Calculated properties

DFT (r2SCAN) run on AuLi₃ [Fm3̄m, cubic], uniaxially strained by +3% along [001] (remark: doubtful) finished: average strain perpendicular to the loading direction = -1.375 %
DFT (PBEsol) run on rock-salt scandium monosulfide [Fm3̄m, cubic] finished: a = 5.147 Å, density ρ = 3.752 g/cm³, average distance from each atom to its closest neighbor = 2.573 Å; vs observed: a = 5.165 Å (NaCl type), density 3.66 g/cm³ (NaCl type, 298 K)
DFT (PBEsol) run on AuPt₃ [Pm3̄m, cubic] finished: density ρ = 20.99 g/cm³, average distance from each atom to its closest neighbor = 2.797 Å, a = 3.956 Å, average distance between Pt and its 12 nearest neighbours = 2.797 Å, average distance between Au and its 12 nearest neighbours = 2.797 Å
DFT (PBEsol) run on MgS₃Ti [R3̄, rhombohedral] finished: volume per atom = 18.7 A^3/atom
DFT (r2SCAN) run on Cu₂TaTi [P6̄m2, hexagonal] finished: a = 2.743 Å, cell parameter along the c axis = 9.077 Å, density ρ = 9.992 g/cm³, average distance from each atom to its closest neighbor = 2.743 Å
PBEsol+D3 run on cristobalite-type BPO4 [I-4] finished: calculated min. direct gap = 8.295 eV
HSE06@PBE run on AlBN2 [P-4m2], +1.5% shear strain between [001] and [100] finished: calculated min. direct gap = 4.513 eV
GW (G0W0 from PBE) run on zinc-blende aluminum phosphide, uniaxially strained by +1% along [111] finished: calculated bandgap = 2.28 eV; vs observed: unstrained AlP (sphalerite, F-43m): band gap 2.5 eV (298 K)
DFT-LDA run on silver indium telluride [I4̄2d, tetragonal] finished: formation energy = -0.21 eV per atom; vs observed: formation enthalpy -123 kJ/mol, or -0.3187 eV/atom
PET-OMAD-S (machine-learned potential) run on purple plague (AuAl₂) [Fm3̄m, cubic] finished: isotropic shear modulus μ (Hill approximation) = 36.28 GPa, isotropic Young's modulus in the Voigt–Reuss–Hill (VRH) scheme = 97.28 GPa, elastic tensor component C11 = 133.2 GPa, elastic tensor component C12 = 85.83 GPa, elastic tensor component C44 = 48.32 GPa, Poisson's ratio from the Hill-averaged bulk and shear moduli = 0.340
DFT (PBEsol) run on InN₃Sc₂ [I4/mmm, tetragonal], uniaxially strained by +2.4% along [001] finished: elastic tensor component C33 = 260.3 GPa, elastic tensor component C44 = 132.5 GPa, E_strained − E_unstrained = 5.078 meV per atom, stress along the uniaxial loading direction (positive for tension) = 5.765 GPa, Poisson's ratio from the Hill-averaged bulk and shear moduli = 0.221, polycrystalline P-wave velocity = 7.840 km/s
PBE+D3(BJ) run on AlInP₂ [P4̄m2, tetragonal], (100) biaxial strain, ε = +2.4% finished: volume per atom = 23.7 A^3/atom
WC run on wurtzite GeC [P63mc], +2% biaxial strain in the (0001) plane, other dimensions held finished: calculated min. direct gap = 2.280 eV
DFT (r2SCAN) run on TlGaSe2 [I4/mcm], on the lattice of TlInSe2 (remark: without LO-TO splitting) finished: highest Γ-point phonon frequency = 250 cm-1
DFT (PBE) run on AlB2-type zirconium diboride finished: formation energy = -1.03 eV per atom; vs observed: formation enthalpy -308.78 kJ/mol
DFT (PBE) run on hexagonal lanthanum bromide finished: elastic tensor component C33 = 52.23 GPa, elastic tensor component C44 = 20.37 GPa, Poisson's ratio from the Hill-averaged bulk and shear moduli = 0.284, polycrystalline P-wave velocity = 2.983 km/s, polycrystalline transverse sound velocity = 1.639 km/s, Debye temperature derived from elastic moduli = 170.8 K
rigid-ion Morse (force field) run on MgO₂Zn [R3̄m, rhombohedral], uniaxially strained by -0.8% along [11̄00] finished: volume per atom = 9.2 A^3/atom
rVV10 run on CN₂Nb₂Ta [P6̄m2, hexagonal] finished: mean density of states in a window of roughly ±0.2 eV centred on EF = 0.434 states/eV per atom
DFT (PBEsol) run on CdPb₃Se₄ [R3̄m, rhombohedral] (remark: without LO-TO splitting) finished: highest Γ-point phonon frequency = 153 cm-1
WC run on gallium arsenide, -4.5% (111) biaxial strain, out-of-plane dimension fixed (remark: doubtful) finished: me* = 0.05 m_0; vs observed: unstrained GaAs (cubic, F-43m): electron mass 0.067 m_e (300 K)
DFT (PBEsol) run on chalcopyrite copper gallium diselenide finished: incompressibility = 71 GPa; vs observed: bulk modulus 71 GPa (chalcopyrite)
DFT (PBE) run on strontium disilicide [P6/mmm, hexagonal] finished: volume per atom = 22.9 A^3/atom; vs observed: SrSi2 (P4332): volume 23.26 Å³/atom (diffraction)
DFT (r2SCAN) run on Al₂Sr [Fd3̄m, cubic], same cell size and shape as SrRh₂ finished: mean density of states in a window of roughly ±0.2 eV centred on EF = 0.421 states/eV per atom, polarization-averaged intraband plasma energy = 5.299 eV, direction-averaged ρλ = 12.90 10⁻¹⁶ Ω m²
DFT (PBEsol) run on PbS₃Ti [P4mm, tetragonal] (remark: doubtful: the gap is so narrow that the bands may be crossed or inverted) finished: calculated min. direct gap = 0.734 eV